CaRuO2S (space group P4/mmm) by MACE-MPA-0 (machine-learned potential) (remark: without LO-TO splitting) => highest optical phonon frequency at Γ 634 cm^-1
Al2Re (space group P-3m1, No. 164) by DFT-PBEsol (remark: without LO-TO splitting) => highest optical phonon frequency at Γ 388 cm^-1
Mg2Bi (space group Fm-3m, No. 225) by DFT (r2SCAN) (remark: without LO-TO splitting) => highest optical phonon frequency at Γ 152 cm^-1
hafnium(IV) oxide (space group P42/nmc, No. 137), (001)-plane biaxial strain: +1.5% by DFT-PBEsol (remark: without LO-TO splitting) => highest optical phonon frequency at Γ 654 cm^-1 [observed: unstrained HfO2 (monoclinic, P21/c): highest zone-centre phonon = 774 cm⁻¹ (highest Raman-active mode, Raman spectroscopy)]
Al3InP4 (space group P-43m, No. 215), +1% equibiaxial strain in (001), other strain components zero by DFT-PBEsol (remark: without LO-TO splitting) => highest optical phonon frequency at Γ 412 cm^-1
YAlN2 (space group R-3m, No. 166) by PET-OMat-S (machine-learned potential) (remark: without LO-TO splitting) => highest optical phonon frequency at Γ 607 cm^-1
Ba2ScBiO6 (space group P4/mmm, No. 123) by DFT-PBE (remark: without LO-TO splitting) => highest optical phonon frequency at Γ 576 cm^-1
SrHgAsBr (space group Pmm2, No. 25) by DFT-PBEsol (remark: without LO-TO splitting) => highest optical phonon frequency at Γ 216 cm^-1
Sn2GeSi3N8 (space group Pm, No. 6) by PET-OMAD-S (machine-learned potential) (remark: without LO-TO splitting) => highest optical phonon frequency at Γ 985 cm^-1
VNbCO (space group R3m, No. 160) by PET-OMAD-S (machine-learned potential) (remark: without LO-TO splitting) => highest optical phonon frequency at Γ 740 cm^-1
TaNbN2 (space group Imm2, No. 44) by SevenNet-0+D3(BJ) (machine-learned potential) (remark: without LO-TO splitting) => highest optical phonon frequency at Γ 563 cm^-1
PbSnTe2 (space group R-3m, No. 166) by PET-OMat-S (machine-learned potential) (remark: without LO-TO splitting) => highest optical phonon frequency at Γ 104 cm^-1 [observed: Pb0.5Sn0.5Te (alloy, cubic rocksalt, Fm-3m): highest zone-centre phonon = 41.13 cm⁻¹ (300 K, inelastic neutron scattering)]
PdNi2 (space group P-3m1, No. 164) by PET-OMat-S (machine-learned potential) (remark: without LO-TO splitting) => highest optical phonon frequency at Γ 265 cm^-1
ZrTi2N3 (space group I4/mmm), -2% biaxial strain in the (001) plane by PET-MAD-S 1.6 (machine-learned potential) (remark: without LO-TO splitting) => highest optical phonon frequency at Γ 621 cm^-1
NbMo3Se8 (space group P-6m2, No. 187) by GFN1-xTB (tight binding) (remark: doubtful: it relaxed to a cell whose proportions differ from the given one's by over 8%; without LO-TO splitting) => highest optical phonon frequency at Γ 295 cm^-1
Ta2MoHg (space group Fm-3m, No. 225), P = 12 GPa by DFT (r2SCAN) (remark: without LO-TO splitting) => highest optical phonon frequency at Γ 215 cm^-1
Hf2ZrSe6 (space group P-31m) by PET-MAD-S 1.6+D3(BJ) (machine-learned potential) (remark: without LO-TO splitting) => highest optical phonon frequency at Γ 234 cm^-1
Zr2Ti3N5 (space group Immm, No. 71) by PET-OMat-S (machine-learned potential) (remark: without LO-TO splitting) => highest optical phonon frequency at Γ 562 cm^-1
CsLiTa2O6 (space group P4/mmm, No. 123) by DFT-PBEsol (remark: without LO-TO splitting) => highest optical phonon frequency at Γ 846 cm^-1
wurtzite InP (space group P63mc), at 0.5 GPa by DFT-PBEsol (remark: without LO-TO splitting) => highest optical phonon frequency at Γ 332 cm^-1 [observed: InP (zinc blende (B3), F-43m) at ambient pressure: highest zone-centre phonon = 306.9 cm⁻¹ (confocal micro-Raman)]
hexagonal-diamond germanium, (0001)-plane biaxial strain: +3.6% by Tersoff (force field) (remark: without LO-TO splitting) => highest optical phonon frequency at Γ 317 cm^-1 [observed: unstrained Ge (4-layer polytype, P63/mmc): highest zone-centre phonon = 299 cm⁻¹ (powder, Raman)]
wurtzite GaN (space group P63mc) by DFT-PBEsol (remark: without LO-TO splitting) => highest optical phonon frequency at Γ 678 cm^-1 [observed: highest zone-centre phonon = 692 cm⁻¹ (300 K, inelastic x-ray scattering)]
Al2NP (space group P3m1, No. 156), (10-10)-plane biaxial strain: -0.75% by DFT-PBE (remark: without LO-TO splitting) => highest optical phonon frequency at Γ 640 cm^-1
CuAu-type InGaP2 by GFN1-xTB (tight binding) (remark: without LO-TO splitting) => highest optical phonon frequency at Γ 334 cm^-1 [observed: InGaP2 (alloy, F-43m): highest zone-centre phonon = 372 cm⁻¹ (infrared transmission)]